Task: estimate the AM05 result for the cesium lithium iron fluoride Cs2LiFeF6 (space group P-3m1, #164).
Answer: largest spin moment on one atom 4.111 μB

Q: What does GGA-PBE give for Sc2CO (space group P-6m2)?
A: The density of states within about 0.2 eV of the Fermi level is 0.062 states/eV per atom.

Q: What does HSE give for the tin platinum sulfide SnPtS4 (space group C2/m, #12) (P = 3 GPa)?
A: The calculated band gap is 0.00 eV.

Q: What does GGA-PBE give for In3AsSb2 (space group Imm2, #44) (+0.75% uniaxial strain parallel to [100])?
A: The lattice constant a is 4.632 Å, the lattice constant b is 13.77 Å, the lattice constant c is 6.437 Å, the density is 5.362 g/cm³, the mean distance to the nearest neighbour is 2.752 Å and the shortest distance from In to its first shell of neighbours is 2.685 Å.

Q: What does revTPSS give for BFO (space group R3m, #160)?
A: The mean electron mass is 1.44 m_e.

Q: What does PBE+D3(BJ) give for ordered W0.5Mo0.5SSe (space group Pm, #6)?
A: The volume is 18.6 Å³/atom.

Q: What does GGA-PBE give for NaW3O9 (space group P6/mmm)?
A: The lattice constant a is 7.454 Å, the lattice constant c is 3.845 Å, the density is 6.448 g/cm³ and the mean distance to the nearest neighbour is 1.988 Å.

Q: What does PET-MAD-S 1.6 (machine-learned potential) give for La4N3F3 (space group P2/m, #10) (-4.5% (001) biaxial strain)?
A: The energy relative to the unstrained cell is 29.45 meV/atom and the mean in-plane stress, positive in tension is -5.956 GPa.

Task: estimate the GGA-PBEsol result for the niobium molybdenum oxide Nb3MoO8 (space group C222, #21).
Answer: energy of formation -2.49 eV/atom

Q: What does MACE-MPA-0 (machine-learned potential) give for Fe3Pt2Ni3 (space group P4mm) (-4.5% uniaxial strain along [110])?
A: The energy relative to the unstrained cell is 24.42 meV/atom and the uniaxial stress, positive in tension is -14.82 GPa.

Task: estimate the non-SCC DFTB (tight binding) result for BN (space group F-43m) (+2.4% uniaxial strain along [110]).
Answer: volume 6.5 Å³/atom
Experiment gives unstrained BN (F-43m) a volume of 5.91 Å³/atom (diffraction).

Q: What does GGA-PBE give for Ba2InTaO6 (space group P4/mmm) (-1.5% biaxial strain in the (110) plane, other dimensions held)?
A: The calculated band gap is 0.58 eV.

Q: What does PBE0 give for the copper aluminum chromium sulfide CuAlCr4S8 (space group F-43m, #216) (+1% (111) biaxial strain)?
A: The calculated band gap is 2.25 eV.

Task: estimate the PET-OMat-S (machine-learned potential) result for 413 MAX phase Ti4AlN3.
Answer: volume 11.4 Å³/atom
Experimentally, it has a volume of 11.33 Å³/atom (diffraction).

Q: What does GGA-PBEsol give for PbSiCSn (space group Pmm2, #25) (cell parameters taken from GeSiCSn)?
A: The calculated band gap is 0.00 eV.

Q: What does SevenNet-0 (machine-learned potential) give for intermetallic CuZn3 (space group P6_3/mmc, #194)?
A: The energy of formation is -0.08 eV/atom.
In experiments on CuZn3 (phase not stated), the formation enthalpy is -33.5 kJ/mol (298 K).